r²SCAN-L run on NiRu (P3m1, trigonal) (remark: doubtful: it includes the strain energy of another functional's geometry) finished: formation energy = 0.16 eV atom⁻¹
DFT-PBEsol run on Ag3ScY2O6 (C2/m, monoclinic) finished: incompressibility = 123 GPa
r²SCAN+SOC run on Sn2Mg4BaSi (P4/mmm, tetragonal) finished: atomic volume = 26.3 Å³/atom
DFT-HSE06 run on Mg6CaBa2Sb6 (P-31m, trigonal) (remark: doubtful: it includes the strain energy of another functional's geometry) finished: enthalpy of mixing ΔH_mix from the P-3m1 end members CaMg2Sb2 and BaMg2Sb2 = 13.73 meV per atom
rMS-RPBEl run on BaSrAl3GaO8 (P3) (remark: doubtful) finished: orientationally averaged effective hole mass (harmonic average) = 2.577 m0
DFT-r2SCAN run on ThCdF6 (Fm-3m, cubic) (remark: without LO-TO splitting) finished: top zone-centre optical mode = 590 cm-1
DFT (LDA) run on SnCa2Se2S (Imm2, orthorhombic) finished: incompressibility = 60 GPa
DFT (LDA) run on full-Heusler Co2MnSi, ε_biax = +0.5% in the (001) plane finished: magnetic moment per atom = 1.25 μ_B/atom [observed: unstrained Co2MnSi (Fm-3m): saturation moment per atom 1.225 μB]
DFT-r2SCAN run on titanium orthosilicate (P2/c, monoclinic) finished: atomic volume = 8.9 Å³/atom
GFN1-xTB (tight binding) run on Si4CGe3 (P-4m2, tetragonal) finished: atomic volume = 19.4 Å³/atom
DFT-PBEsol run on Fe2NaIO6 (R3, rhombohedral) finished: lowest zone-center optical phonon frequency (negative if imaginary) = 124.7 cm-1
DFT-HSE06 run on SnIn5Sb3Te (P1, triclinic) finished: computed energy gap = 0.27 eV
DFT-PBEsol run on InCuPd2 (P4/mmm, tetragonal) finished: mean density of states in a window of roughly ±0.2 eV centred on E_F = 0.221 states/eV per atom, mean magnitude of the group velocity on the Fermi surface = 6.491 10⁵ m/s, free-carrier plasma energy averaged over all directions = 4.949 eV, Drude ħω_p (ab-plane component) = 4.333 eV, intraband plasma energy for polarisation parallel to the c axis = 5.995 eV, orientation-averaged ρλ product = 17.37 10⁻¹⁶ Ω m²
DFT-r2SCAN run on Zn3HgSeTe3 (R3m, rhombohedral), pressure: 2 GPa finished: unit cell dimension a = 4.263 Å, lattice parameter c = 42.14 Å, calculated density = 6.449 g/cm3, average nearest-neighbor distance = 2.574 Å, d_min(Zn–first shell) = 2.429 Å, distance from zinc to the furthest atom in its first coordination sphere = 2.616 Å
OFR2 run on AlCuPt2 (P4/mmm, tetragonal) finished: atomic volume = 13.6 Å³/atom
vdW-DF3-opt2 run on NbTaGa2Ba2O10 (P-1, triclinic) finished: computed minimum direct band gap = 3.264 eV
r²SCAN+D3(BJ) run on BiSb3Te4Br4 (Cm) finished: electron effective mass m* = 0.49 m0
DFT-r2SCAN run on AgAuZnLa (R3m, rhombohedral) finished: intrinsic resistivity at 300 K = 49.8 uOhm cm
vdW-DF2 run on IrYH6 (R-3m, rhombohedral) finished: orientationally averaged effective hole mass (harmonic average) = 0.347 m0, Hill shear modulus = 36.58 GPa, VRH-averaged elastic modulus E = 94.53 GPa, second-order elastic constant C11 = 145.8 GPa, second-order elastic constant C12 = 44.15 GPa
DFT-r2SCAN run on boron trisulfide (Cmc21, orthorhombic), +0.5% strain applied along the [100] axis finished: ε(0) = 7.9
DFT-PBEsol run on Ga2Ni3Mn (P-3m1, trigonal), (0001) plane strained biaxially by +1.5%, remaining dimensions unchanged (remark: without LO-TO splitting) finished: top zone-centre optical mode = 254 cm-1
PET-OMat-S (machine-learned potential) run on Ga2SSe2 (I41md, tetragonal) finished: incompressibility = 26 GPa
vdW-DF2 run on ScLu3S8 (P1, triclinic) finished: orientationally averaged effective hole mass (harmonic average) = 0.929 m0
DFT-HSE06 run on AuMgCsS2 (Cmme, orthorhombic) finished: computed energy gap = 3.07 eV